DFT results

| Formula | Space group | Case | Theory | Remark | Result | measured |
|---|---|---|---|---|---|---|
| full-Heusler Pd2LiGe | - | substitutional Au impurity at the Pd site, substitution level 1/16 | DFT (PBEsol) | - | energy of substitution 0.74 eV | - |
| MnNaSb | No. 129 | - | DFT (PBEsol) | - | maximum local spin moment 3.561 μB | ordered moment = 4.08 μB (powder, for Mn, 24 K, neutron diffraction) |
| antifluorite rubidium sulfide | No. 225 | (1 1 1) surface plane, film 13.6 angstroms in thickness | HSE06@PBE | - | theoretical E_g (direct) 2.843 eV | - |
| AlBAs2 | No. 160 | (11-20) surface plane, film 9.1 angstroms in thickness | DFT (LDA) | - | average nearest-neighbor distance 2.132 Å; extent of the slab's atomic coordinates along the surface normal 8.253 Å; shortest nearest-neighbor distance 2.029 Å | - |
| InBi | P4/nmm | (100) surface, 7.3 Å film | DFT (PBEsol) | - | average nearest-neighbor distance 3.209 Å; extent of the slab's atomic coordinates along the surface normal 4.843 Å; shortest nearest-neighbor distance 3.156 Å | - |
| SnWTe4 | No. 74 | (1 1 0) surface plane, film 8.4 angstroms in thickness | DFT (r2SCAN) | - | work function 5.09 eV | - |
| SnGe2ZnO4 | No. 25 | - | mBJ | doubtful | m_e* 0.68 mₑ | - |
| SnGe2 | No. 156 | neutral Sn vacancy (site 2 of 2), Sn-rich environment, 24 atoms per supercell | DFT (PBEsol) | - | formation energy 1.77 eV | - |
| MgO | Fm-3m | (001) surface, 12.6 Å film | vdW-DF-cx | - | ionisation energy 5.04 eV | MgO (Fm-3m): ionisation energy = 6.7 eV (MIES) |
| SrCdZnAs2 | P3m1 | - | DFT (PBEsol) | - | mean atomic volume 23.5 A^3/atom | - |
| jacobsite (manganese ferrite) | - | - | LDA (VWN) | not the ground state | D(E) averaged from about 0.4 eV below to about 0.4 eV above E_F 1.143 states/eV per atom; spin polarization near the Fermi level -4.68 %; maximum local spin moment 3.386 μB | ordered moment = 4.6 μB (spinel, powder, for Mn, 4.2 K, mean over tetrahedral A site, about 81% Mn, rest Fe, neutron diffraction) |
| NbAs2 (niobium diarsenide) | No. 12 | (1 0 0) surface plane, film 12.2 angstroms in thickness | PET-MAD-S 1.6 (machine-learned potential) | - | surface formation energy 1.49 J/m² | - |
| gamma-lithium aluminate | - | (0 0 1) surface plane, film 7.8 angstroms in thickness | DFT (PBE) | doubtful: it includes the strain energy of another functional's geometry | surface formation energy 1.62 J/m² | - |
| beta-indium monoselenide | - | atomically thin sheet, 3-layer stack | PBE+D3(BJ) | - | cleaving energy 0.30 J/m² | - |
| Li2SeO4 (lithium selenate) | No. 14 | - | SevenNet-0 (machine-learned potential) | - | E_form -1.48 eV/atom | Li2SeO4 (R-3): formation enthalpy = -1127.7 kJ/mol (single crystal, 298.15 K, solution calorimetry) |
| BN | P-6m2 | sheet, 1 layer | vdW-DF-cx | - | cleaving energy 0.55 J/m² | - |
| Zr2NbC2N | P-3m1 | Mo substituting for Nb, 1 in 4 | DFT (LDA) | - | D(E) averaged from about 0.4 eV below to about 0.4 eV above E_F 0.260 states/eV per atom | - |
| NiPdSi | No. 8 | substitutional As impurity at the Si site (next to 4 Ni and 5 Pd), substitution level 1/9 | DFT (r2SCAN) | doubtful: it includes the strain energy of another functional's geometry | energy of substitution 0.98 eV | - |
| Ca3Au | Pnma | - | DFT (PBEsol) | - | D(E) averaged from about 0.4 eV below to about 0.4 eV above E_F 0.885 states/eV per atom | - |
| WSSe | No. 187 | neutral Se-on-S antisite defect, cell size N_atoms = 24 | PBE0 | - | theoretical maximum gap around the Fermi energy 2.094 eV; theoretical ε(lowest unoccupied) − ε(highest occupied) 2.094 eV | WSSe (P3m1): optical gap = 1.84 eV (film, 1 layer, photoluminescence band centre) |
| MoN (molybdenum mononitride) | No. 194 | (11-20) surface plane, film 7.1 angstroms in thickness | vdW-DF-cx | - | work function 4.10 eV | MoN (phase not stated): work function = 5.33 eV (capacitor top electrode material) |
| PbGe5 | C2/m | (001) surface, 9.8 Å film | r2SCAN+D3(BJ) | - | work function 4.71 eV | - |
| NbTiSi4 | No. 38 | - | DFT (PBE) | - | D(E) averaged from about 0.2 eV below to about 0.2 eV above E_F 0.409 states/eV per atom | - |
| Al3YN4 | No. 65 | - | DFT (PBE) | - | E_form -1.08 eV/atom | - |